Simulation summary

AM05 predicts that monoclinic HfWO₅ (C2/m) (+0.5% axial strain in the [001] direction) (remark: doubtful) has a m_e* of 1.29 m0.

DFT-r2SCAN gives tetragonal FeV₂Si₂ (P4/mbm) a density of states within about 0.2 eV of the Fermi energy of 0.786 states/eV per atom, a near-E_F spin polarization of 17.41 % and a largest atomic spin magnetic moment of 2.261 Bohr magnetons.

v2-sregTM predicts that hexagonal Ti₂Sn (P6₃/mmc) (+3.6% shear deformation between [11̄00] and [0001]) (remark: doubtful: the average over energy may be far from the value at the Fermi level itself, and can even change the other way) has a density of states within about 0.2 eV of the Fermi energy of 0.571 states/eV per atom.

DFT-HSE06 gives thortveitite-type Sc₂Si₂O₇ (at p = 2.5 GPa) a unit-cell parameter a of 6.478 Å, a b-axis lattice constant of 8.474 Å, a lattice parameter c of 4.670 Å, a density of 3.426 g cm⁻³, a mean nearest-neighbour (NN) spacing of 1.703 Å and a shortest Si–neighbor distance in the first coordination shell of 1.606 Å. In the lab, Sc2Si2O7 (C2/m) shows a = 6.505, b = 8.501, c = 4.68 Å (295 K, powder X-ray diffraction, on the paper's own axes). In the lab, Sc2Si2O7 (thortveitite, C2/m) at ambient pressure shows a density of 3.3 g/cm³.